| formula | symmetry | case | expt. | functional | remark | result |
|---|---|---|---|---|---|---|
| Sc3Ga2Al3N8 | Pm | - | - | mBJ | - | electron effective mass 0.37 m₀ |
| orthorhombic NiPdSi2(100) slab | Pmn2_1 | d_slab = 6.8 Å | - | DFT-PBEsol | - | ⟨d_NN⟩ 2.284 Å; film thickness measured between the outermost atomic centers 5.006 Å; minimum nearest-neighbour distance 2.212 Å |
| monoclinic NbRbSe3 | Pm | neutral vacancy on the niobium sublattice (V_Nb), supercell of 30 atoms | - | DFT-PBEsol | doubtful | total spin magnetic moment of the cell 0.457 μB; largest on-site spin moment 0.049 μB |
| ordered In0.25Al0.75 | - | (0001)-oriented film, approx. thickness 8 Å, Ag instead of the outermost In | - | DFT-PBE | - | vacuum work function 4.1 eV |
| monoclinic NbTaAsP | Pc | - | - | DFT-PBE | - | minimum nearest-neighbour distance 2.552 Å |
| PtCo2Si6 | Immm | (001) surface, 5.8 Å film | - | vdW-DF-cx | - | vacuum work function 4.8 eV |
| orthorhombic Ni2Pd3PtSi3 | Amm2 | - | - | DFT-PBEsol | - | unit-cell parameter a 3.521 Å; cell length b 10.58 Å; unit cell dimension c 6.273 Å; ρ 10.18 g/cm^3; ⟨d_NN⟩ 2.358 Å; minimum nearest-neighbour distance 2.302 Å |
| orthorhombic magnesium orthostannate(100) slab | Pbam | d_slab = 10.4 Å | - | DFT-HSE06 | - | calculated minimum direct band gap 3.406 eV |
| monoclinic NbTa2C3 | C2/m | - | - | DFT-PBEsol | - | average DOS within approximately ±0.4 eV of the Fermi level 0.329 states/eV per atom |
| trigonal Ga3InSe2S2 | P3m1 | - | - | PBE+D3(BJ) | - | unit-cell parameter a 3.750 Å; unit cell dimension c 15.81 Å |
| Ti3ZrTe4P2 | - | nanosheet | - | DFT-PBE | - | vacuum work function 4.9 eV |
| delta-gallium(II) selenide | - | nanosheet, N = 3 layers | - | DFT (LDA) | - | electron effective mass 0.12 m₀ |
| Ti2TaNbNi4Al8 | Fmm2 | - | - | RPBE | - | V/N 15 A^3/atom |
| SbAsN2 | - | nanosheet | - | DFT-PBE | - | mixing enthalpy ΔH_mix with respect to AsN and SbN in the same 2D structure -2.069 meV per atom |
| rhombohedral YLa(11-20) slab | R3m | d_slab = 5.5 Å | - | DFT-PBE | - | surface energy σ 0.9 J/m2 |
| tetragonal Zn3STe2 | I-4m2 | - | - | DFT-PBE | - | heat of formation -0.5 eV per atom |
| rhombohedral ordered Hf0.5Ti0.5H2 | R-3m | - | - | revPBE | - | average DOS within approximately ±0.4 eV of the Fermi level 0.386 states/eV per atom |
| hexagonal NiLa2Si3(11-20) slab | P-6m2 | d_slab = 4.0 Å | - | DFT-PBE | doubtful: it includes the strain energy of another functional's geometry | surface energy σ 1.1 J/m2 |
| α-quartz silicon dioxide(0001) slab | - | d_slab = 9.1 Å | SiO2 (quartz, P3121): mean surface energy 0.78 J/m² (powder) | PET-OMAD-S (machine-learned potential) | - | surface energy σ 2.3 J/m2 |
| tetragonal SnMg2SiN4 | I-4 | - | - | PBE+D3(BJ) | - | calculated widest DOS gap near the Fermi level E_F 2.128 eV; calculated energy gap between occupied and unoccupied states 2.128 eV |
| GaInSeTe | - | nanosheet | - | DFT-PBEsol | doubtful | electron affinity χ 4.4 eV |
| cubic perovskite potassium trifluorozincate | - | - | volume 13.29 Å³/atom (diffraction) | SCAN | - | V/N 13 A^3/atom |
| orthorhombic SnSi2Ge3 | Imm2 | - | - | DFT-PBEsol | without LO-TO splitting | highest phonon wavenumber at q = 0 (without LO–TO splitting) 400 cm^-1 |
| BiSbSe2Te | - | substitutional iodine impurity at the selenium site (I_Se) (next to 1 Bi and 2 Sb) in a sheet, 1 out of 8 | - | DFT-PBEsol | - | unit-cell parameter a 4.239 Å; cell length b 7.285 Å; distance between the outermost atomic planes 7.405 Å; mean dopant-site bond length (CN = 3) 3.195 Å; per-atom area change ΔA/A_0 4.650 % |